DFT results

Measurements on Mg3P2 (Pn-3m) find a volume of 20.75 Å³/atom (diffraction). With r2SCAN, we obtain for Mg3P2 in P-3m1 an atomic volume of 19.3 Å³ per atom.

With PET-OMat-S (machine-learned potential), we obtain for In2PSb in P3m1 (P3m1 order with 38% unlike pairs) an atomic volume of 31.4 Å³ per atom.

As measured, unstrained In6Se7 (P21) has a volume of 25.55 Å³/atom (diffraction). With PBE, we obtain for In6Se7 in P21/m (+2% uniaxial strain along [100]) an atomic volume of 27.4 Å³ per atom.

Calculations on ScB7P8 in Pmm2 with r²SCAN+D3(BJ) yield an atomic volume of 16.6 Å³ per atom.

When PtSb2 (Pa-3) is measured, the volume is 22.28 Å³/atom (diffraction). Calculations on PtSb2 in P-3m1 with SevenNet-0 (machine-learned potential) (remark: doubtful: it relaxed to a cell whose proportions differ from the given one's by over 8%) yield an atomic volume of 25.4 Å³ per atom.

With PBEsol, we obtain for Sr2ZrRuO6 in C2/m an atomic volume of 12.8 Å³ per atom.

With PBE, we obtain for PtCuAl in F-43m an atomic volume of 16.0 Å³ per atom.

As measured, unstrained Ta3N5 (Cmcm) has a volume of 12.73 Å³/atom (diffraction). Calculations on anosovite-type Ta3N5 (-1.6% biaxial strain in the (001) plane) with PBE yield an atomic volume of 12.8 Å³ per atom.

Experimentally, CuTi (P4/mmm) has a volume of 14.08 Å³/atom (diffraction). Calculations on CuTi in Cmcm with PET-MAD-S 1.6 (machine-learned potential) (remark: doubtful: it relaxed to a cell whose proportions differ from the given one's by over 8%) yield an atomic volume of 14.2 Å³ per atom.

With GFN1-xTB (tight binding), we obtain for Al2AsP in P3m1 (+3% biaxial strain in the (10-10) plane) an atomic volume of 22.3 Å³ per atom.

Experimentally, HfCo2 (Fd-3m) has a volume of 13.68 Å³/atom (diffraction). Calculations on HfCo2 in Fd-3m with PBEsol yield an atomic volume of 12.9 Å³ per atom.

With PBEsol, we obtain for PdCoO2 delafossite an atomic volume of 10.1 Å³ per atom.

Measurements on Cu (Fm-3m) find a volume of 11.81 Å³/atom (diffraction). Calculations on Cu in R-3m with LDA yield an atomic volume of 10.8 Å³ per atom.

Calculations on InAlP2 in P3m1 (+0.5% biaxial strain in the (0001) plane) with PBE yield an atomic volume of 23.7 Å³ per atom.

Calculations on HfMoN2 in P-3m1 with PBE yield an atomic volume of 11.0 Å³ per atom.

With PBE, we obtain for Nb3VO8 in P2/m (-3% biaxial strain in the (001) plane) an atomic volume of 11.3 Å³ per atom.